Q: What does HSE give for Bi1 S2 Sb3 Te4 in #160 (+2.4% biaxial strain in the (001) plane) (remark: doubtful: the gap is so narrow that the bands may be crossed or inverted)?
A: The calculated smallest direct gap is 0.119 eV.

Task: estimate the GGA-PBE result for CaMnSi (calcium manganese silicide) in #129.
Answer: magnetic moment 0.7 μB per atom

Task: estimate the PET-OMAD-S (machine-learned potential) result for Se1 Te2 Zn3 in #139.
Answer: elastic constant C44 24.76 GPa

Q: What does GGA-PBEsol give for Co4PtGe (cobalt platinum germanide) in #187?
A: The density of states within about 0.2 eV of the Fermi level is 1.170 states/eV per atom, the spin polarisation near the Fermi level is -51.77 % and the largest spin moment on one atom is 1.582 μB.

Q: What does PET-OMat-S (machine-learned potential) give for Ba2 Ge3 O12 Zr2 in #148?
A: The lowest optical phonon at the zone centre (negative if imaginary) is 69.74 cm⁻¹.

Q: What does SevenNet-0 (machine-learned potential) give for Ge11 Sn1 in #8?
A: The elastic Debye temperature is 161.0 K.

Q: What does PET-OMat-S (machine-learned potential) give for N1 Nb2 Si1 in #123?
A: The formation energy is -0.2 eV per atom.

Task: estimate the MACE-MPA-0+D3(BJ) (machine-learned potential) result for ordered In0.5Al0.5N in #8 (+3% uniaxial strain along [100], other dimensions held).
Answer: energy relative to the unstrained cell 9.319 meV/atom and uniaxial stress, positive in tension 7.603 GPa

Q: What does WC give for Zr2Nb2WRe in C2/m?
A: The density of states within about 0.2 eV of the Fermi level is 0.627 states/eV per atom.

Q: What does mBJ give for strontium gallium tantalate (Sr2GaTaO6) in #87 (+1% biaxial strain in the (001) plane, other dimensions held)?
A: The calculated band gap is 5.2 eV.

Q: What does WC give for Cd3Zn3S5Se in P3m1?
A: The electron effective mass is 0.12 electron masses.

Task: estimate the GGA-PBEsol result for rock-salt zirconium mononitride (+2% biaxial strain in the (001) plane).
Answer: density 7.176 g/cm³, mean distance to the nearest neighbour 2.260 Å, shortest distance from N to its first shell of neighbours 2.260 Å, longest distance from N to its first shell of neighbours 2.321 Å and strain normal to the (001) plane -0.706 %
As measured, unstrained ZrN (rocksalt, Fm-3m) has a density of 7.3 g/cm³ (X-ray density).

Task: estimate the PET-MAD-S 1.6 (machine-learned potential) result for ordered Sn0.25Ge0.125Si0.625 in #8.
Answer: shear modulus (Hill average) 39.67 GPa and Young's modulus (Hill average) 100.1 GPa

Task: estimate the MACE-MPA-0 (machine-learned potential) result for Ba2TiNbO6 in P4/mmm.
Answer: volume 14 Å³ per atom

Task: estimate the rVV10 result for hexagonal GST-225.
Answer: volume 32 Å³ per atom

Q: What does LDA give for ordered PtGe0.5Si0.5 in #4?
A: The density of states within about 0.2 eV of the Fermi level is 0.303 states/eV per atom.

Task: estimate the LDA result for 2H-tungsten(IV) selenide in #194 (+0.75% biaxial strain in the (0001) plane).
Answer: electron effective mass 0.47 electron masses

Q: What does GGA-PBE give for YScGaN3 (yttrium scandium gallium nitride) in #156 (remark: without LO-TO splitting)?
A: The highest zone-center phonon is 597 cm⁻¹.

Q: What does PBEsol+U give for TiVO4 in Cm (+1.2% biaxial strain in the (010) plane)?
A: The magnetic moment is 0.2 μB per atom.

Q: What does MACE-MPA-0 (machine-learned potential) give for ordered Mg0.5Zn0.5O in #227?
A: The volume is 10 Å³ per atom.

Task: estimate the GGA-PBE result for ordered W0.75Mo0.25S1.75Se0.25 in #156 (-0.5% uniaxial strain along [1-100]).
Answer: hole mass (harmonic mean over directions) 0.848 m_e

Q: What does MACE-MPA-0 (machine-learned potential) give for HfWO5 (hafnium tungsten oxide) in #6?
A: The volume is 15 Å³ per atom.

Task: estimate the PET-OMat-S (machine-learned potential) result for α-lanthanum carbide.
Answer: volume 17 Å³ per atom
When LaC2 (I4/mmm) is measured, the volume is 16.95 Å³/atom (diffraction).

Q: What does SCAN give for a sheet of SnGeSb4Te8 (+2% biaxial strain in its plane)?
A: The ionization energy is 4.9 eV.